Task: estimate the LDA result for corundum-type Co4Nb2O9.
Answer: V/N 9 Å³/atom
Measurements on Co4Nb2O9 (P-3c1) find a volume of 10.96 Å³/atom (diffraction).

Task: estimate the PBE0 result for PdIn [Pm-3m].
Answer: V/N 17 Å³/atom

Q: What does rVV10 give for double perovskite Ba2NiWO6?
A: The V/N is 14 Å³/atom.
Measurements on Ba2NiWO6 (Fm-3m) find a volume of 13.12 Å³/atom (diffraction).

Q: What does rVV10 give for CsCl-type LuPd?
A: The V/N is 21 Å³/atom.
When LuPd (Pm-3m) is measured, the volume is 19.91 Å³/atom (diffraction).

Task: estimate the r2SCAN result for CsPbI2Br [Pnma].
Answer: V/N 46 Å³/atom
Experimentally, CsPbI2Br (P21/m) has a volume of 48.16 Å³/atom (295 K, diffraction).

Task: estimate the AM05 result for GdScS3 [No. 62].
Answer: V/N 21 Å³/atom
As measured, it has a volume of 21.24 Å³/atom (diffraction).

Q: What does MACE-MPA-0 (a learned potential that was trained on PBE), at its own relaxed structure and not DFT's give for sphalerite-type CuF?
A: The V/N is 14 Å³/atom.

Task: estimate the PBEsol result for 211 MAX phase V2AlC.
Answer: V/N 12 Å³/atom